Within MACE-MPA-0+D3(BJ) (machine-learned potential), CuSSbSi (R3m) is found to have a lowest optical phonon frequency at Γ (imaginary shown as negative) of 63.42 cm-1.
Within hybrid DFT (HSE06), AlHf5In4 (P4/mmm) is found to have a density of electronic states g(E) within roughly 0.2 eV on either side of the Fermi level of 0.492 states/eV per atom.
Al6Ru2W (Fmmm) was studied in PBEsol+DMFT, where its largest long-lived d-shell local moment in the paramagnetic state equals 0.014 Bohr magnetons, its maximum instantaneous local moment of a d shell equals 1.386 Bohr magnetons and its quasi-particle mass in units of the bare band mass equals 1.037.
Within DFT-PBEsol, TaNbRh6 (P4/mmm) is found to have a mean atomic volume of 14.3 Å^3/atom.
Within MACE-MPA-0 (machine-learned potential), Mo8Nb (I4/mmm) ((001) in-plane biaxial strain of +0.5%) is found to have a mean atomic volume of 16.1 Å^3/atom.
In the lab, C18H22N2O4 (P-1) shows a volume of 9.14 Å³/atom (293 K, diffraction). C18H22N2O4 (P-1) was studied in rVV10, where its mean atomic volume equals 8.5 Å^3/atom.
C20H10N4O2 (P-1) (under an applied pressure of 3 GPa) was studied in rVV10, where its mh* (harmonic average over directions) equals 2.411 mₑ.
CrO2Sr (P4/mmm) ((100) in-plane biaxial strain of -1%) was studied in hybrid DFT (HSE06), where its unit-cell parameter c equals 3.398 Å, its mass density equals 5.290 g/cm^3, its mean NN distance equals 2.141 Å, its minimum first-shell distance around Cr equals 1.977 Å, its longest center-to-vertex distance in the Cr coordination polyhedron equals 2.005 Å and its lattice strain perpendicular to the (100) planes equals 0.437 %.
Within OFR2, P2Y3 (R-3m) is found to have a theoretical Eg of 0.00 eV.
Within rVV10, Nb2PdS6 (C2/m) is found to have a mean atomic volume of 20.0 Å^3/atom.
C4Nb4Ti (I4/m) was studied in TPSS, where its density of electronic states g(E) within roughly 0.2 eV on either side of the Fermi level equals 0.470 states/eV per atom.
Within MACE-MPA-0 (machine-learned potential), Au8BiIn2 (P-1) ((100) in-plane biaxial strain of -1.6%) (remark: doubtful) is found to have a strain energy Es of 1.328 meV atom⁻¹ and a half-trace of the in-plane stress tensor (compression negative) of -0.628 GPa.